Simulation summary

[r²SCAN+rVV10] CGaV₂ (P6₃/mmc, #194), uniaxial strain ε = +0.5% along [1-100]: calculated band gap = 0.00 eV
[DFT-PBEsol] Ag₆AuCu₃ (C2, #5): calculated band gap = 0.00 eV
[evGW@r²SCAN] chalcopyrite CuGaS₂ (I-42d, #122), uniaxial strain ε = +0.75% along [100]: calculated band gap = 2.08 eV [experimental value: unstrained CuGaS2 (I-42d): band gap = 2.33 eV]
[sX-LDA] As4SO7 (P-1): calculated band gap = 3.68 eV
[DD-PBE0] PtN2O2 (R-3m): calculated band gap = 3.47 eV
[MN12-SX] Ca2HfMoO6 (Fm-3m): calculated band gap = 0.00 eV
[HSE06+D3] S₄Se₂Sn₂Zr (C2/m, #12), ε_biax = +1.5% in the (001) plane: calculated band gap = 1.16 eV
[DFT (LDA)] C₂N₂Se₂Zn (P2₁/c, #14): calculated band gap = 2.39 eV
[SCAN] O₇Sr₂V₂ (Cmcm, #63), in the Sr₂Ta₂O₇ lattice: calculated band gap = 1.40 eV [experimental value: unstrained O7Sr2V2 (P-1): band gap = 2.97 eV (powder, UV-visible absorption edge)]
[DFT-r2SCAN] C₄CoNaO₄ (I-4m2, #119): calculated band gap = 3.71 eV
[DD-RSH-CAM] Al₃Ca₃NbO₁₄Sn₂ (P321, #150): calculated band gap = 6.40 eV
[vdW-DF] HfZrPt2AlBi (I-4): calculated band gap = 0.94 eV
[DFT-HSE06] HfV2N3 (P21/m), on the lattice of HfTi2N3: calculated band gap = 0.00 eV
[DFT-HSE06] WVTe4 (Cm): calculated band gap = 0.00 eV
[mBEEF] AgV (P2₁/m, #11): calculated band gap = 0.00 eV
[DFT-HSE06] In₃Mg₂MnS₈ (R-3m, #166), at 1.5 GPa: calculated band gap = 0.00 eV
[DFT (LDA)] C₄Cr₄Sc (I4/m, #87): calculated band gap = 0.00 eV
[optPBE-vdW] CeInLi₂ (Fm-3m, #225): calculated band gap = 0.00 eV
[PBEsol+DMFT] MnNi₄Pd₄ (I4/mmm, #139): calculated band gap = 0.00 eV
[DFT (LDA)] HfNb₂P (Cmcm, #63), at 10 GPa: calculated band gap = 0.00 eV
[MS2] AuLaSe₂ (Pc, #7): calculated band gap = 1.80 eV
[DD-PBE0] SrSnO3 (Imma), +1.2% uniaxial strain along [010]: calculated band gap = 3.91 eV [experimental value: unstrained SrSnO3 (Pnma): band gap = 4.0 eV (approximate value)]
[HISS] LaNi₄Sb₂ (R-3m, #166): calculated band gap = 0.00 eV
[SCAN+rVV10] CsF₄P (C2, #5): calculated band gap = 4.85 eV
[PBEsol+D3] BrI₃Mg₄Se₂ (Cm, #8): calculated band gap = 2.49 eV
[DFT-HSE06] Pb₄S₁₃Sb₆ (P1, #1), at 1.5 GPa: calculated band gap = 1.43 eV
[DFT-HSE06] Cs₃NbO₄ (Imm2, #44), ε_biax = +0.75% in the (001) plane: calculated band gap = 4.76 eV
[DFT-HSE06] MnO₄Se (Cmcm, #63), ε_biax = -1.5% in the (001) plane: calculated band gap = 2.80 eV
[DFT-HSE06] AlCu₆Ti₅ (Immm, #71), ε_biax = +0.8% in the (010) plane: calculated band gap = 0.00 eV
[TPSS] Ba₂F₆Zn (I4/mmm, #139): calculated band gap = 5.28 eV
[DFT-r2SCAN] AsY₅ (R-3m, #166): calculated band gap = 0.00 eV
[HSE06+D3(BJ)] S (C2/m, #12), at 2 GPa: calculated band gap = 0.84 eV [experimental value: S (native sulfur, Fddd) at ambient pressure: band gap = 2.6 eV (approximate)]